{"formula": "Sr(NO3)2 (strontium nitrate)", "sg": "Pa-3, #205", "case": "on the r2SCAN structure", "xc": "G0W0 from r2SCAN", "theoretical band gap [eV]": 8.05}
{"formula": "rock-salt rubidium bromide", "case": "on the r2SCAN+rVV10 structure", "xc": "DD-r2SCANH with spin-orbit coupling", "theoretical band gap [eV]": 7.38, "measured": "band gap 7.2 eV (rock salt, mostly low-temperature values)"}
{"formula": "2H-molybdenum diselenide", "sg": "P63/mmc, #194", "case": "on the r2SCAN+rVV10 structure", "xc": "an optimally tuned hybrid with spin-orbit coupling", "theoretical band gap [eV]": 1.19, "measured": "band gap 1.11 eV"}
{"formula": "m-hafnium oxide", "case": "on the r2SCAN structure", "xc": "an optimally tuned hybrid with spin-orbit coupling", "theoretical band gap [eV]": 6.38, "measured": "band gap 5.8 eV (monoclinic)"}
{"formula": "YAG (YAG)", "case": "on the r2SCAN structure", "xc": "PBEsol-1/2", "theoretical band gap [eV]": 7.28, "measured": "optical gap 6.4 eV (garnet, single crystal)"}
{"formula": "orthorhombic germanium monosulfide", "sg": "Pnma, #62", "case": "on the r2SCAN+rVV10 structure", "xc": "r2SCAN0", "theoretical band gap [eV]": 2.49, "measured": "band gap 1.8 eV (300 K)"}
{"formula": "B6P", "sg": "R-3m", "xc": "PBE+D3", "theoretical band gap [eV]": 2.48, "measured": "band gap 3.3 eV (300 K, indirect)"}
{"formula": "TiS3 (titanium trisulfide)", "sg": "P21/m, #11", "xc": "r2SCAN0", "theoretical band gap [eV]": 1.92, "measured": "band gap 1.3 eV"}
{"formula": "rock-salt vanadium monoxide", "xc": "HSE06", "theoretical band gap [eV]": 3.23}
{"formula": "cubic V4GaSe8", "xc": "r2SCAN0", "theoretical band gap [eV]": 1.60, "measured": "band gap 0.17 eV (cubic lacunar spinel, single crystal, 300 K, infrared reflectivity)"}
{"formula": "potassium red bronze (Mo3KO9)", "xc": "HSE06+D3", "theoretical band gap [eV]": 1.10}
{"formula": "BiPbO2Cl", "sg": "Cmcm, #63", "case": "on the r2SCAN structure", "xc": "evGW0", "theoretical band gap [eV]": 3.62, "measured": "optical gap 2.45 eV (at an unstated temperature, by diffuse reflectance, on a powder)"}
{"formula": "orthorhombic europium(III) fluoride", "xc": "HSEsol", "theoretical band gap [eV]": 5.06}
{"formula": "Cs2Ba3(P2O7)2", "sg": "P212121", "xc": "r2SCANh", "theoretical band gap [eV]": 6.40}
{"formula": "β-NaFeO2-type lithium gallium selenide", "case": "on the r2SCAN structure", "xc": "G0W0 from r2SCAN", "theoretical band gap [eV]": 3.81, "measured": "band gap 3.3 eV (powder, diffuse reflectance)"}
{"formula": "orthorhombic silicon diselenide", "sg": "Ibam, #72", "xc": "PBEsol", "theoretical band gap [eV]": 1.65, "measured": "SiSe2 (phase not stated): band gap 2.4 eV"}
{"formula": "Ga2Ru", "sg": "Fddd, #70", "xc": "LAK", "theoretical band gap [eV]": 0.38, "measured": "band gap 0.42 eV"}
{"formula": "ThOSe", "sg": "P4/nmm", "case": "on the r2SCAN structure", "xc": "PBE0", "theoretical band gap [eV]": 2.28, "measured": "band gap 1.65 eV (single crystal, single-crystal optical absorption)"}
{"formula": "wurtzite cadmium sulfide", "sg": "P63mc, #186", "xc": "HSE06", "theoretical band gap [eV]": 2.18, "measured": "band gap 2.42 eV (wurtzite, at Γ)"}
{"formula": "monoclinic magnesium tungstate", "case": "on the r2SCAN structure", "xc": "QSGW with the vertex", "theoretical band gap [eV]": 6.05, "measured": "optical gap 4.17 eV (at an unstated temperature, by ultraviolet–visible spectroscopy, on a sample made by solid-state reaction)"}
{"formula": "KZn4B3O9", "sg": "P2/c, #13", "case": "on the r2SCAN structure", "xc": "G0W0 from r2SCAN", "theoretical band gap [eV]": 5.93}
{"formula": "K2CrO4", "sg": "Pnma", "xc": "HSE06+D3", "theoretical band gap [eV]": 4.67}
{"formula": "defect chalcopyrite zinc gallium selenide", "sg": "I-4, #82", "case": "on the r2SCAN structure", "xc": "HSE06", "theoretical band gap [eV]": 2.48, "measured": "band gap 2.2 eV (defect chalcopyrite, 298 K, approximate)"}
{"formula": "Rb2In2(Te4O10)(TeO3)2", "sg": "P-1", "case": "on the r2SCAN structure", "xc": "G0W0 from HSE06", "theoretical band gap [eV]": 5.52}
{"formula": "scheelite-type barium tungstate", "case": "on the r2SCAN structure", "xc": "LC-ωPBE", "theoretical band gap [eV]": 11.96}
{"formula": "CsVO3 (cesium metavanadate)", "sg": "Pbcm, #57", "case": "on the r2SCAN structure", "xc": "HLE17", "theoretical band gap [eV]": 3.21, "measured": "band gap 3.1 eV (powder, 295 K, diffuse reflectance)"}
{"formula": "NaCl-type ytterbium monosulfide", "case": "on the r2SCAN structure", "xc": "HSE06", "theoretical band gap [eV]": 0.63, "measured": "optical gap 0.98 eV (optical spectroscopy)"}
{"formula": "Lu2O3 (lutetium oxide)", "sg": "Ia-3, #206", "xc": "optB86b-vdW", "theoretical band gap [eV]": 3.60, "measured": "band gap 5.5 eV"}
{"formula": "rock-salt cesium fluoride", "sg": "Fm-3m, #225", "case": "on the r2SCAN structure", "xc": "G0W0 from r2SCAN", "theoretical band gap [eV]": 9.01, "measured": "band gap 10.0 eV"}
{"formula": "Hg3Cs2S4", "sg": "Ibam, #72", "case": "on the r2SCAN+rVV10 structure", "xc": "G0W0 from HSE06", "theoretical band gap [eV]": 3.52, "measured": "band gap 2.8 eV"}
{"formula": "Cu2Cs3I5", "sg": "Pnma, #62", "xc": "r2SCAN0", "theoretical band gap [eV]": 4.78, "measured": "band gap 3.8 eV (single crystal)"}
{"formula": "PbFeO4B", "sg": "Pnma, #62", "xc": "B3LYP", "theoretical band gap [eV]": 3.51}